Computed values

GGA-PBEsol run on tetragonal SrEu4Ag5 (P4/mmm) finished: V/N = 26.0 Å³ per atom
BEEF-vdW run on InGa6P3As4 (R3m), +3% biaxial strain in the (0001) plane finished: theoretical E_gap = 0.39 eV
MACE-MPA-0 (machine-learned potential) run on trigonal Cu4Ag3Sn3 (P3m1) finished: elastic tensor component C44 = 21.99 GPa, VRH Poisson's ratio = 0.447
GGA-PBEsol run on tetragonal CaGeAs2 (I-42d) finished: V/N = 24.9 Å³ per atom
GGA-PBEsol run on orthorhombic TaSi2 (Pnma) finished: density of states within about 0.4 eV of the Fermi energy = 0.434 states/eV per atom
SCAN run on Mo3Se2Te4 (P3m1) (remark: doubtful: it includes the strain energy of another functional's geometry) finished: E_f = -0.38 eV per atom
optB88-vdW run on tetragonal Pd5Cu3 (P4/mmm) finished: density of states within about 0.2 eV of the Fermi energy = 1.153 states/eV per atom
HISS run on triclinic C2H7N3O2 (P-1), under 3 GPa (remark: doubtful) finished: harmonic average of the effective mass of holes over crystal directions = 2.550 m_0
Stillinger-Weber (force field) run on Cd2Zn4S5Te (P3), -1.5% biaxial strain in the (0001) plane finished: V/N = 22.4 Å³ per atom
MACE-MPA-0+D3(BJ) (machine-learned potential) run on α-WCl6 finished: V/N = 26.7 Å³ per atom; vs experiment: volume = 25.50 Å³/atom (diffraction)
rev-vdW-DF2 run on tetragonal SiSe2 (I4/mcm) finished: V/N = 30.2 Å³ per atom; vs experiment: SiSe2 (Ibam): volume = 28.25 Å³/atom (diffraction)
r²SCAN run on Rh4Cu2In2BC (I4/mmm), +4.5% shear strain between [110] and [001] finished: density of states within about 0.2 eV of the Fermi energy = 0.303 states/eV per atom, strain energy = 2.341 meV per atom, shear stress = 1.337 GPa